Within r2SCAN, MoO3 (#130) is found to have a mean atomic volume of 14 A^3/atom. In experiments on MoO3 (Pnma), the volume is 12.69 Å³/atom (diffraction).

Within HSE06, BiGaO3 (Cm) (+1% biaxial strain in the (001) plane) is found to have a mean atomic volume of 13 A^3/atom.

Be2Zn3Se4Te (#160) (-3% biaxial strain in the (11-20) plane) was studied in PBEsol+U, where its mean atomic volume equals 20 A^3/atom.

Within HSE06, Cs3NaS (#221) is found to have a mean atomic volume of 64 A^3/atom.

Within PBEsol, HfRuTe (#216) (remark: doubtful: two programs disagree under PBEsol) is found to have a mean atomic volume of 20 A^3/atom.

CsRbSn2O3 (#166) (at 1.5 GPa) was studied in r2SCAN-L, where its mean atomic volume equals 24 A^3/atom.

Within r2SCAN, Si2Ge3C (#44) (at 5 GPa) is found to have a mean atomic volume of 17 A^3/atom.

Sr2CuZnN (#123) was studied in MACE-MPA-0 (machine-learned potential), where its mean atomic volume equals 22 A^3/atom.

Within PET-MAD-S 1.6 (machine-learned potential), In2GaAlSb3As (#1) (-2% biaxial strain in the (001) plane) is found to have a mean atomic volume of 30 A^3/atom.

Within LDA, CdTiSeO6 (#149) is found to have a mean atomic volume of 11 A^3/atom.

Ti2Ru3Al (P4/mmm) (+2.4% biaxial strain in the (001) plane) was studied in AM05, where its mean atomic volume equals 14 A^3/atom.

LaYAuZn (#216) was studied in AM05, where its mean atomic volume equals 24 A^3/atom.